## VRbCl6 (F-43m, No. 216)
HSE06 results
mass density: 2.261 g/cm3
average nearest-neighbor distance: 2.414 Å
unit-cell parameter a: 10.08 Å
⟨dNN⟩ (Rb site, 12-fold coordination): 3.576 Å

## Zn2CaP2 (P-3m1, No. 164), +3% uniaxial strain along [11-20]
GLLB-SC results
calculated electronic band gap: 1.16 eV

## PdRhTi4 (P4/mmm, No. 123), -1% biaxial strain in the (001) plane
OFR2 results
mean density of states in a window of roughly ±0.2 eV centred on EF: 0.635 states/eV per atom
strain energy Es: 2.016 meV per atom
average in-plane normal stress (+ tensile, − compressive): -1.744 GPa

## β-As2Te3 (R-3m, No. 166)
r2SCAN+D3(BJ) results
atomic volume: 28.0 Å^3/atom
observed: As2Te3 (C2/m): volume = 28.47 Å³/atom (diffraction)

## ordered AlAs0.75Sb0.25 (P3m1, No. 156)
SG4 results
E_form: -0.24 eV per atom

## GaCoMn2 (F-43m, No. 216)
GGA-PBEsol results
remark: doubtful
mean density of states in a window of roughly ±0.2 eV centred on EF: 0.296 states/eV per atom
Fermi-surface average of vF: 1.747 10⁵ m/s
spin polarization near the Fermi level: 78.91 %
maximum site-projected spin moment: 2.585 Bohr magnetons

## HfSe2 (Pbca, No. 61)
GGA-PBEsol results
atomic volume: 21.8 Å^3/atom

## Al9NbTi2 (P-3m1, No. 164)
r²SCAN results
mass density: 3.846 g/cm3
average nearest-neighbor distance: 2.780 Å
unit-cell parameter a: 5.603 Å
c: 6.852 Å
mean nearest-neighbour (NN) distance of titanium for a coordination number of 12: 2.796 Å
mean nearest-neighbour (NN) distance of niobium for a coordination number of 12: 2.808 Å

## Co3VTa2 (R-3m, No. 166)
r²SCAN results
atomic volume: 12.9 Å^3/atom

## NiPtHf2Ge2 (R3m, No. 160)
r²SCAN results
min. optical phonon freq. at Γ (imag. as negative): 87.97 cm-1

## ZnTa2O6 (Imm2)
GAM results
min. optical phonon freq. at Γ (imag. as negative): -135.7 cm-1

## TaCo2Al (Fm-3m), -0.75% biaxial strain in the (001) plane
GGA-PBEsol results
mean density of states in a window of roughly ±0.2 eV centred on EF: 0.461 states/eV per atom
Fermi-surface average of vF: 2.841 10⁵ m/s
spin polarization near the Fermi level: 13.36 %
maximum site-projected spin moment: 0.981 Bohr magnetons
strain energy Es: 1.522 meV per atom
average in-plane normal stress (+ tensile, − compressive): -2.321 GPa
observed: unstrained TaCo2Al (Fm-3m): ordered moment = 0.75 μB (for Co)

## Cu3Mg2S4Te (R3m, No. 160), -1.5% uniaxial strain along [0001]
rVV10 results
mean density of states in a window of roughly ±0.2 eV centred on EF: 0.687 states/eV per atom

## CrNb2 (I4/mcm, No. 140)
HISS results
remark: without LO-TO splitting
maximum zone-center phonon frequency (no LO-TO splitting): 228 cm-1

## WGa2Ba3O9 (P-3m1, No. 164), on the lattice of Ba3In2WO9
vdW-DF3-opt1 results
calculated minimum direct band gap: 2.069 eV

## IrPt4 (I4/m), +2% uniaxial strain along [110]
MS-PBEl results
mean density of states in a window of roughly ±0.2 eV centred on EF: 1.454 states/eV per atom
strain energy Es: 4.420 meV per atom
longitudinal stress in uniaxial tension (+) or compression (−): 4.487 GPa